Simulation summary

PBEsol predicts that BiLuO$_{6}$Sr$_{2}$ [C2/m] (biaxial ε$_{∥}$ = -0.8%, (010) plane) has a volume of 14.4 A^3/atom.

PET-OMat-S (machine-learned potential) predicts that Fe6GaGe [P-6m2] (-3% biaxial strain in the (0001) plane) has a volume of 11.4 A^3/atom.

N12 predicts that BaO$_{3}$Zr [I4/mcm] has a volume of 14.5 A^3/atom. In experiments on BaO3Zr (Pm-3m), the volume is 14.73 Å³/atom (diffraction).

PBEsol predicts that antiperovskite HLi$_{3}$Se (biaxial ε$_{∥}$ = +1%, (111) plane) has a volume of 12.3 A^3/atom.

PBEsol predicts that Pb$_{4}$S$_{5}$Zn [R-3m] has a volume of 23.5 A^3/atom.

r2SCAN predicts that K4ZnAsP [R3m] has a volume of 35.3 A^3/atom.

r2SCAN gives Ag$_{2}$As$_{2}$AuK$_{3}$ [C2/m] (biaxial ε$_{∥}$ = -1.2%, (001) plane) a volume of 27.1 A^3/atom.

PBEsol predicts that YZn4In [Cmmm] has a volume of 17.8 A^3/atom.

PBEsol predicts that Nb$_{8}$Ru [I4/mmm] (uniaxial [100] strain of -0.5%) has a volume of 16.9 A^3/atom.

r2SCAN predicts that TiRhCoPb [F-43m] (remark: not the ground state) has a volume of 15.7 A^3/atom.

vdW-DF gives H4ZnO2F2 [C2/m] a volume of 9.0 A^3/atom.

r²SCAN+D3(BJ) gives HfNbPtS$_{6}$ [P3m1] a volume of 20.1 A^3/atom.

rev-vdW-DF2 gives ordered WTe$_{0.25}$S$_{1.75}$ [R3m] a volume of 19.2 A^3/atom.

PBEsol predicts that ordered Sr$_{0.75}$Ca$_{0.25}$Ag$_{2}$ [C2] (at a pressure of 0.5 GPa) has a volume of 23.8 A^3/atom.

N12 gives epsilon-FeSi [P2$_{1}$3] (biaxial ε$_{∥}$ = -3%, (110) plane) a volume of 10.5 A^3/atom.

LDA gives CaIrO$_{3}$ [P6$_{3}$22] (at a pressure of 6 GPa) a volume of 12.4 A^3/atom. Experimentally, CaIrO3 (Cmcm) at ambient pressure has a volume of 11.31 Å³/atom (205 K, diffraction).

PBEsol predicts that As$_{2}$GaNi$_{7}$ [I4/mmm] (biaxial ε$_{∥}$ = +2%, (001) plane) has a volume of 12.3 A^3/atom.

r2SCAN gives GeLi$_{2}$RaSe$_{4}$ [I-42m] (uniaxial [100] strain of -1.6%) a volume of 26.7 A^3/atom.

PBEsol predicts that ordered SnZnSe$_{0.5}$Te$_{1.5}$ [Cm] has a volume of 26.5 A^3/atom.

PBEsol predicts that FeMn$_{3}$Pd$_{3}$Pt [Pmm2] (remark: not the ground state) has a volume of 14.0 A^3/atom.

PET-OMat-S (machine-learned potential) predicts that BrCl$_{3}$Cs$_{2}$I$_{2}$Sn [Cm] has a volume of 41.1 A^3/atom.

r2SCAN gives F$_{6}$LaNaTl$_{2}$ [I4/m] a volume of 18.3 A^3/atom.

SevenNet-l3i5 (machine-learned potential) predicts that Co2Ru2GeSi [P4mm] has a volume of 13.6 A^3/atom.

BEEF-vdW gives AgCo$_{4}$Ni$_{3}$ [P3m1] (biaxial ε$_{∥}$ = -1.5%, (0001) plane) a volume of 11.7 A^3/atom.